First-principles data

EAM (force field) gives TiCu [P-6m2, hexagonal] (remark: doubtful: it relaxed to a cell whose proportions differ from the given one's by over 8%) a bulk modulus of 97 GPa.

HSE06@PBE gives a sheet of W2MoS4Se2 (+2% biaxial strain in its plane) (remark: doubtful) a conduction band minimum below the vacuum level of 3.97 eV.

hybrid DFT (HSE06) gives ordered BiTe0.5Se0.5 [P3m1, trigonal] (keeping the Sb2TeSe lattice) (remark: doubtful: the step to a band edge, which was taken from another method's bands, may not hold here) a theoretical minimum direct energy gap of 0.244 eV.

WC gives CdGa2GeN4 [I-4, tetragonal] a theoretical minimum direct energy gap of 0.835 eV.

PET-MAD-S 1.6 (machine-learned potential) predicts that bismuth trioxide [Fdd2, orthorhombic] ((010)-plane biaxial strain: +2%) has a mean atomic volume of 17.9 Å³/atom. Experimentally, unstrained Bi2O3 (P-421c) has a volume of 16.88 Å³/atom (diffraction).

GW (G₀W₀@PBEsol) gives ordered InGa0.5Al0.5O3 [R3, rhombohedral] ((0001)-plane biaxial strain: +3%) a theoretical minimum direct energy gap of 3.375 eV.

DFT (r2SCAN) predicts that Hf2ZrTiO8 [C222] has a largest Ti–ligand distance in the first coordination shell of 2.041 Å.

HSE06@PBE gives SnGe2O6 [C2, monoclinic] ((001)-plane biaxial strain: +1.2%) a theoretical minimum direct energy gap of 4.578 eV.

DFT (r2SCAN) predicts that K3W4O12 [Im-3m, cubic] (8 GPa) has a density of states N(E) averaged over approximately EF ± 0.4 eV of 0.168 states/eV per atom.

rev-vdW-DF2 gives Al2BP3 [P3m1, trigonal] a theoretical bandgap of 1.05 eV.

PBE0@PBE predicts that PbCdSe2O6 [Pm] has a theoretical minimum direct energy gap of 4.966 eV.

PBE+D3(BJ) gives ordered InTe0.5Se0.25S0.25 [P3m1, trigonal] ((0001)-plane biaxial strain: -1.5%) a mean atomic volume of 30.5 Å³/atom.

DFT (PBEsol) gives MnP-type iron monophosphide a lattice parameter a of 5.104 Å, a b-axis lattice constant of 3.007 Å, a unit-cell parameter c of 5.716 Å, a ρ of 6.573 g/cm3 and a ⟨dNN⟩ of 2.208 Å. Experiment gives it a = 5.099, b = 3.251, c = 5.695 Å (diffraction, on the paper's own axes) and a density of 6.07 g/cm³ (MnP type, 298 K).

DFT (PBE) gives CdHg2 [P6/mmm] a ρ of 10.84 g/cm3, a ⟨dNN⟩ of 3.117 Å, a lattice parameter a of 5.399 Å, a unit-cell parameter c of 3.118 Å and a mean Cd-site bond distance (CN = 14) of 3.433 Å.

DFT (PBEsol) predicts that SnHfO4 [P-421m, tetragonal] has a theoretical minimum direct energy gap of 2.566 eV.

DFT (PBE) predicts that NiAl3 [R-3m] (+1.5% uniaxial strain along [0001]) has a lattice parameter a of 2.847 Å, a unit-cell parameter c of 25.01 Å, a ρ of 3.962 g/cm3, a ⟨dNN⟩ of 2.569 Å, a min. Al–1NN distance of 2.479 Å and a largest Al–ligand distance in the first coordination shell of 2.847 Å. Experiment gives unstrained NiAl3 (ε, Pnma) a density of 3.95 g/cm³.

DFT (PBE) predicts that HGaO2 [Pa-3, cubic] has an energy difference ΔE with respect to the Pmn21 phase of 101.8 meV/atom.

DFT (PBE) predicts that MnFe3Ni4 [I4/mmm, tetragonal] (+1.5% [001] uniaxial strain) has a mean atomic volume of 11.5 Å³/atom.

DFT (PBEsol) predicts that MgSnCSe [R3m] has a mean atomic volume of 21.6 Å³/atom.

GFN1-xTB (tight binding) predicts that 4H-germanium ((10-10)-plane biaxial strain: +2.25%) (remark: without LO-TO splitting) has a highest optical phonon frequency at Γ of 226 cm⁻¹. When Ge (Fd-3m) is measured, the highest zone-centre phonon is 300 cm⁻¹ (at room temperature, by Raman spectroscopy, on intrinsic Ge).

DFT (PBE) gives tetragonal palladium(II) sulfide a bulk modulus of 113 GPa.

DFT (PBEsol) predicts that TaGe [F-43m, cubic] has a density of states N(E) averaged over approximately EF ± 0.2 eV of 0.819 states/eV per atom and a Fermi-surface average of vF of 3.809 10⁵ m/s.

DFT-LDA gives Ga3O4 [Fd-3m, cubic] (+1.6% [001] uniaxial strain) a density of states N(E) averaged over approximately EF ± 0.4 eV of 0.207 states/eV per atom.

DFT (PBE) gives ordered Ge0.75Si0.25O2 [C2/m, monoclinic] a mean atomic volume of 9.3 Å³/atom.